Simulation summary

According to DFT (PBEsol), trigonal CdZn2Hg3S3Se3 (space group P31m, #157) (remark: doubtful: the gap is so narrow that the bands may be crossed or inverted) has a theoretical Eg of 0.12 eV.
At the r2SCAN meta-GGA level, monoclinic In3PAs2 (space group C2, #5) (ordered C2 structure with 50% unlike-atom pairs) shows a unit cell dimension a of 13.50 Å, a lattice parameter b of 6.035 Å, a lattice constant c of 8.549 Å, a volumetric mass density of 5.278 g/cm3, a ⟨dNN⟩ of 2.595 Å and an interaxial angle β in the conventional cell of 108.4 degrees.
According to DFT (PBEsol), rhombohedral NiRuGe4 (space group R-3m, #166) (+3% isotropic strain within the (11-20) plane) has an atomic volume of 16.1 Å3/atom.
According to PBEsol+D3(BJ), rhombohedral AsAlO3 (space group R3m, #160) (pressure: 4.5 GPa) has an effective mass of electrons of 0.63 mₑ.
According to HSE06@PBE, tetragonal AgLuS2 (space group I41/amd, #141) (-1.6% isotropic strain within the (100) plane) has a theoretical smallest direct gap of 3.671 eV.
At the HSE06@PBE level, trigonal Zn3Mg3S5Se (space group P3m1, #156) shows a theoretical smallest direct gap of 2.880 eV.
According to r2SCAN meta-GGA, rhombohedral SnIn5 (space group R32, #155) has an atomic volume of 26.6 Å3/atom.
At the optB86b-vdW level, tetragonal CrTiN2 (space group P4/mmm, #123) (-1.2% isotropic strain within the (110) plane) shows an electronic DOS in a window of about ±0.2 eV centered on the Fermi energy of 0.392 states/eV per atom, an average electron speed at the Fermi level of 4.869 10⁵ m/s, a spin polarization P close to the Fermi level of 0.12 % and a max. atomic spin moment ms of 2.237 Bohr magnetons.
At the PET-OMAD-S (machine-learned potential) level, rhombohedral Ge2SSe (space group R-3m, #166) shows a frequency of the lowest Γ-point optical mode (negative values denote imaginary frequencies) of -85.71 cm-1.
According to DFT (PBEsol), face-centered cubic aluminum has a volumetric mass density of 2.773 g/cm3, a ⟨dNN⟩ of 2.838 Å, a unit cell dimension a of 4.013 Å and an average distance from the Al site to its 12 nearest neighbors of 2.838 Å. Experiment gives it a density of 2.699 g/cm³ (99.996% Al) and a = 4.02 Å (fcc).
According to r2SCAN meta-GGA, monoclinic Mg2GeSiO6 (space group Cc, #9) has an effective mass of electrons of 0.44 mₑ.
According to r2SCAN meta-GGA, Ti2SnO6 (space group C2) has a unit cell dimension a of 9.741 Å, a lattice parameter b of 5.402 Å, a lattice constant c of 6.064 Å, a volumetric mass density of 3.231 g/cm3, a ⟨dNN⟩ of 1.825 Å and an interaxial angle β in the conventional cell of 90.33 degrees.
According to PBE+D3(BJ), sphalerite-type cadmium selenide has an atomic volume of 28.6 Å3/atom. Measurements on CdSe (P63mc) find a volume of 28.05 Å³/atom (diffraction).
At the DFT-LDA level, rock-salt CdTe (space group Fm-3m) shows an atomic volume of 25.9 Å3/atom. In the lab, CdTe (F-43m) shows a volume of 34.01 Å³/atom (diffraction).
According to PET-OMat-S (machine-learned potential), trigonal AlGaScN3 (space group P3m1, #156) has a frequency of the lowest Γ-point optical mode (negative values denote imaginary frequencies) of 107.4 cm-1.
According to PBE+SOC, trigonal Ge5Sn3 (space group P3m1, #156) (remark: doubtful: it includes the strain energy of another functional's geometry) has a heat of formation of 0.05 eV/atom.
At the HSE06@PBE level, a sheet of MoSSe (+0.5% biaxial strain in its plane) shows a theoretical smallest direct gap of 1.995 eV.
At the DFT (PBE) level, Ba2HfZrO6 (space group P4/mmm) (remark: doubtful) shows a hole conductivity effective mass (directional harmonic mean) of 1.288 mₑ.
At the PET-OMat-S (machine-learned potential) level, orthorhombic NbVO4 (space group Cmmm, #65) (+1% isotropic strain within the (100) plane) shows an atomic volume of 11.8 Å3/atom.
At the DFT (PBEsol) level, monoclinic SiGe5N8 (space group Cc, #9) (-1.6% isotropic strain within the (001) plane) shows an atomic volume of 11.8 Å3/atom.
According to DFT (PBEsol), Ti3VO8 (space group C2/m) has a heat of formation of -2.95 eV/atom.
At the DFT (PBE) level, trigonal HgCdSSe (space group P3m1, #156) (-1.5% strain applied along the [11-20] axis) shows a frequency of the lowest Γ-point optical mode (negative values denote imaginary frequencies) of 27.65 cm-1.
According to DFT (PBE), rhombohedral Zn5CdMg2O8 (space group R3m, #160) has a heat of formation of -1.63 eV/atom.
At the DFT (PBE) level, tetragonal In8CoY2 (space group P4/mmm, #123) shows a net magnetic moment μ of 0.00 μB per atom.
According to PBE+D3(BJ), trigonal TaScSe2Te2 (space group P3m1, #156) (ε = +2% along [11-20], all other strain components zero) has a ⟨dNN⟩ of 2.702 Å, a shortest bond length from Sc to its first coordination sphere of 2.576 Å and a longest Sc bond length in the first coordination shell of 2.579 Å.
At the HSE06@PBE level, CaCH2O3Cl (space group C2/m) (-1% biaxial strain in the (001) plane) shows a theoretical smallest direct gap of 5.252 eV.
According to B3LYP, tetragonal Zr2TiHfO8 (space group I-42m, #121) (+2.25% isotropic strain within the (001) plane) has a theoretical smallest direct gap of 5.335 eV.
At the MACE-MPA-0 (machine-learned potential) level, cubic Ga3Li (space group Pm-3m, #221) shows an atomic volume of 17.0 Å3/atom.
According to PET-MAD-S 1.6 (machine-learned potential), Au4N3Cl3 (space group C2) has a frequency of the lowest Γ-point optical mode (negative values denote imaginary frequencies) of -118.5 cm-1.
According to SevenNet-l3i5 (machine-learned potential), hexagonal ReZrB4 (space group P-6m2, #187) has a heat of formation of -0.34 eV/atom.
According to DFT (PBE), monoclinic Al3As2PO12 (space group C2, #5) (-1.6% strain applied along the [001] axis) has a theoretical smallest direct gap of 4.159 eV.
At the PBE+D3(BJ) level, InSbCl3I3 (space group P3) (on the lattice of BiSbCl3I3) shows a static relative permittivity of 15.8.